Computed values

G0W0 with spin-orbit coupling predicts that RbI2Br (Pnma) has a computed band-gap energy of 3.4 eV.

In the lab, RbAuI3 (C2/m) shows a band gap of 1.11 eV (distorted double perovskite, monoclinic, powder absorption spectroscopy). HSE06 hybrid DFT gives RbAuI3 (C2/m) a computed band-gap energy of 0.9 eV.

As measured, SiC (α, P63mc) has a band gap of 2.99 eV (300 K, indirect). HSE06 hybrid DFT predicts that SiC (Pmn2_1, #31) has a computed band-gap energy of 2.1 eV.

Experiment gives PtO2 (P-3m1) a band gap of 1.8 eV (nanostructure, quoted from Jin et al.). DD-r2SCANH with spin-orbit coupling predicts that beta-PtO2 (Pnnm) has a computed band-gap energy of 1.5 eV.

r2SCAN+rVV10 gives V4O3(PO4)2 (P-1) a computed band-gap energy of 0.4 eV.

r2SCAN+rVV10 predicts that Tl2ZnSnSe4 (P42/mcm) has a computed band-gap energy of 0.2 eV.

HSE06 hybrid DFT predicts that Li3Lu5O9 (Pc, #7) has a computed band-gap energy of 5.9 eV.

In the lab, ZrAs (P63/mmc) shows a band gap of 0 eV (metallic, no gap). DFT (PBE) predicts that ZrAs (Cmcm, #63) has a computed band-gap energy of 0.0 eV.

r2SCAN meta-GGA gives Mn5FeCo2As2 (P4_2/mmc, #131) a computed band-gap energy of 0.0 eV.

r2SCAN+rVV10 gives Pb2GaBr6Cl (P1) a computed band-gap energy of 3.3 eV.

HSE06 hybrid DFT gives K3VO4 (P2_1/m, #11) a computed band-gap energy of 5.6 eV.

HSE06 hybrid DFT gives PtGeS (Pca21) a computed band-gap energy of 1.4 eV.

r2SCAN meta-GGA gives ScOsZn (Cmcm, #63) a computed band-gap energy of 0.0 eV.

In the lab, BaGa2GeSe6 (alloy, R3) shows a band gap of 2.22 eV. an optimally tuned hybrid with spin-orbit coupling gives BaGa2GeSe6 (P1, #1) a computed band-gap energy of 3.2 eV.

HSE06 hybrid DFT predicts that Cs2TlPCl6 (Fm-3m, #225) has a computed band-gap energy of 1.7 eV.

HSE06 hybrid DFT gives TiSbI3Cl4 (P-3, #147) a computed band-gap energy of 2.3 eV.